Calculated properties

| Formula | Space group | Case | Theory | Remark | Average volume per atom [Å³/atom] | experiment |
|---|---|---|---|---|---|---|
| tetragonal V2LuYSe8 | I-4 | - | LDA | - | 23 | - |
| rhombohedral CdCN2 | R-3m | - | r2SCAN | - | 13 | volume = 13.10 Å³/atom (diffraction) |
| dhcp Au | - | initially P63/mmc | rSCAN | - | 18 | Au (Fm-3m): volume = 16.96 Å³/atom (diffraction) |
| trigonal In5AlAs6 | P-31m | - | PET-OMAD-S (machine-learned potential) | - | 22 | - |
| YAu2Tl | Fm-3m | - | PET-OMat-S (machine-learned potential) | - | 22 | - |
| trigonal AuRu | P-3m1 | - | r²SCAN+SOC | - | 16 | - |
| orthorhombic ReLaSi2 | Cmcm | - | PBEsol | - | 19 | - |
| orthorhombic AgNCO | Cmcm | under biaxial strain of -2% in the (100) plane | r²SCAN+D3(BJ) | - | 15 | - |
| Sr2SeF2 | I4/mmm | - | PBEsol | - | 20 | - |
| hexagonal SnTi2 | P63/mmc | - | r2SCAN | - | 18 | volume = 17.81 Å³/atom (diffraction) |
| monoclinic VTaC | Cm | - | HISS | - | 12 | - |
| SnCl3 | C2/m | at 2 GPa | PET-OMAD-S+D3(BJ) (machine-learned potential) | doubtful: the cells may differ in a second way, such as a distortion that only some of them made, so their differences needn't come from the stated change | 26 | - |
| tetragonal Ca2Ba2P2O | I4/mmm | - | PET-OMAD-S (machine-learned potential) | - | 25 | - |
| hexagonal ZnSn2N | P63/mmc | - | r²SCAN+SOC | - | 18 | - |
| In5GaN4As2 | P1 | - | PBEsol | - | 18 | - |
| monoclinic Hg2Zn3CdS5Se | Cm | under biaxial strain of +3.6% in the (001) plane | LDA | - | 23 | - |